First-principles data

## CuIn2AsSe2 [I-4m2]
HSE results
calculated bandgap: 0.48 eV

## GaYSe2 [Pm]
rev-vdW-DF2+U results
calculated bandgap: 0.44 eV

## SiH3I [Pmn21], under 4.5 GPa
DD-r2SCANH results
calculated bandgap: 4.24 eV

## Cd2ZnTe3 [Cmc21]
GW (G0W0 from r2SCAN) results
calculated bandgap: 1.90 eV

## TlCsI2 [R3m]
SG4 results
calculated bandgap: 2.86 eV

## Cu2SiSe3 [Imm2], under 1 GPa
HSEsol results
remark: doubtful
calculated bandgap: 0.61 eV

## Pt6WV [P-6m2]
PBEsol+DMFT results
calculated bandgap: 0.00 eV

## ordered BaTe0.6S0.2Se0.2 [Cm], shear strain of +5.4% between the [001] and [010] directions
HSE results
calculated bandgap: 2.29 eV

## Cu3As [Pm-3m]
HSEsol results
calculated bandgap: 1.53 eV

## ordered Mg0.25Zn0.75S [R3m], same cell size and shape as MgZn3Se4
HSE results
calculated bandgap: 2.74 eV
measured: Mg0.25Zn0.75S (alloy, P63mc): band gap 3.95 eV (film, 300 K, optical transmission)

## TaHfScO6 [P42nm], [100] axis strained uniaxially by +3%
CAM-B3LYP results
calculated bandgap: 8.21 eV

## SrZn2Ge2 [P-3m1], on the lattice of SrSn2Ge2
GGA-PBEsol results
calculated bandgap: 0.00 eV
measured: unstrained SrZn2Ge2 (I4/mmm): band gap 0 eV (metallic, no gap)

## CdGa4P4S [R3m]
DFT-LDA results
calculated bandgap: 1.20 eV

## strontium aluminate [C2], +1.5% biaxial strain parallel to (010)
DD-r2SCANH results
calculated bandgap: 7.85 eV
measured: unstrained SrAl2O4 (P21): band gap 6.5 eV

## C40 vanadium disilicide [P6222], +2% biaxial strain parallel to (11-20)
HSE results
calculated bandgap: 0.00 eV
measured: unstrained VSi2 (P6222): band gap 0 eV (a metal, no gap)

## RbI2 [I4/mmm]
B1WC results
calculated bandgap: 2.62 eV

## SrBiBS4 [C2/m], +1.2% biaxial strain in the (100) plane
DD-r2SCANH results
calculated bandgap: 3.01 eV

## Zn2SnRb2Te4 [C2/m]
HSE results
calculated bandgap: 1.01 eV

## ScZn3InO6 [R3m], at 4 GPa
SCAN+rVV10 results
calculated bandgap: 1.79 eV

## PdSrBaO2Se [I4/mmm]
vdW-DF3-opt1 results
calculated bandgap: 0.00 eV

## SnCGe2 [P-4m2]
DFT-LDA results
calculated bandgap: 0.00 eV

## ordered ZnAl1.5Ga0.5O4 [R-3m]
HSE12s results
calculated bandgap: 5.97 eV

## CsRbV2N4 [F-43m], -1% uniaxial strain along [110]
HSE results
calculated bandgap: 1.30 eV

## BSiAsN4 [R3], same cell size and shape as BSiPN4
DD-RSH-CAM results
calculated bandgap: 7.29 eV

## WMgS4 [P2/c]
HSE results
calculated bandgap: 0.40 eV

## Au2AgIn [P4/mmm]
HSE12s results
calculated bandgap: 0.00 eV

## GaPSe4 [P-42c], at 1.5 GPa
HSEsol+SOC results
calculated bandgap: 2.15 eV

## ordered BiSeI0.75Br0.25 [Cm]
r2SCAN+D4 results
calculated bandgap: 1.57 eV

## InRb3P2 [Ibam]
HSE results
calculated bandgap: 1.26 eV

## Ti3S3Se2Te [Cm]
HSE06+D3(BJ) results
calculated bandgap: 0.00 eV

## VZr2S3Se3 [P3m1]
rVV10+SOC results
calculated bandgap: 0.00 eV

## gallium antimonide-I
evGW@r2SCAN results
calculated bandgap: 0.94 eV
measured: band gap 0.67 eV (zincblende, 300 K)